Calculated properties

crystal; symmetry; expt.; method; r2SCAN gap without the coupling [eV]
KMgBi; P4/nmm; band gap = 0.02 eV (single crystal, 5.2 K, scanning tunnelling spectroscopy); r2SCAN meta-GGA; 1.03
Cs2TiBr2F4; I4/mmm; -; r2SCAN meta-GGA; 3.04
Li(N2H4)(BH4); Cc; -; r2SCAN meta-GGA; 6.51
skutterudite Sn3Ir2Se3; R-3; -; r2SCAN meta-GGA; 0.73
TlSnBr2F; P2_1/m; -; r2SCAN meta-GGA; 2.89
Rb2Na2BaBi2; R-3m; -; r2SCAN meta-GGA; 0.65
Bi2OSe2; P4/nmm; -; r2SCAN meta-GGA; 0.98
BiSb3Te6; Cm; BiSb3Te6 (alloy, R-3m): band gap = 0.17 eV (FTIR absorption edge); r2SCAN meta-GGA; 0.38
Cs3Mg2HgCl9; P-3m1; -; r2SCAN meta-GGA; 2.65
Na2LaBiS4; P2/m; -; r2SCAN meta-GGA; 2.21
thallous thiocarbonate; C2/c; -; r2SCAN meta-GGA; 1.69
FeOsTe4; P2/m; -; r2SCAN meta-GGA; 0.55